Simulation summary

We ran r²SCAN+rVV10 on a neutral vacancy on the indium sublattice in InO3Sc in R32 (cell size N_atoms = 40) and found that its net spin moment of the cell is 3 μB and its largest spin moment on one atom is 0.641 μB.
When AlB3N2P2 in Cm is calculated with r²SCAN, the shortest distance between two atoms is 1.577 Å.
When Ge5Si3Zr2 in I-4m2 is calculated with GGA-PBEsol, the volume is 24 Å³/atom.
When CoMnSb2V2 (11-20) in R3m (film 4.1 angstroms in thickness) is calculated with r²SCAN (remark: doubtful), the computed band gap is 0.0 eV.
We ran r²SCAN+D3(BJ) on ScHO2 in Cmc21 and found that its lattice constant a is 3.249 Å, its lattice constant b is 12.78 Å, its lattice constant c is 4.033 Å, its density is 3.093 g/cm³, its mean distance to the nearest neighbour is 1.536 Å and its mean spacing of the layers is 6.389 Å. Experiment gives ScHO2 (orthorhombic, Cmcm) a density of 3020 kg/m³.
When Be2BiI (11-20) in P3m1 (film 8.2 angstroms in thickness) is calculated with r²SCAN (remark: doubtful: the cells may differ in a second way, such as a distortion that only some of them made, so their differences needn't come from the stated change), the ionization energy is 4.3 eV.
When a substitutional phosphorus impurity at the oxygen site in bismuth oxysulphide in I4/mmm (on 1 of 10 sublattice sites) is calculated with GGA-PBEsol, the lattice constant a is 3.894 Å, the lattice constant c is 12.05 Å, the mean distance from the doped site to its 4 nearest neighbours is 2.587 Å and the change in volume per atom is 4.806 %.
We ran LDA on Ga4Ti2Y in I4/mmm and found that its lattice constant a is 6.619 Å, its lattice constant c is 5.328 Å, its density is 6.595 g/cm³, its mean distance to the nearest neighbour is 2.661 Å and its shortest distance between two atoms is 2.618 Å. Experiment gives Ga4Ti2Y (I4/mmm) a = 6.712, c = 5.484 Å (diffraction).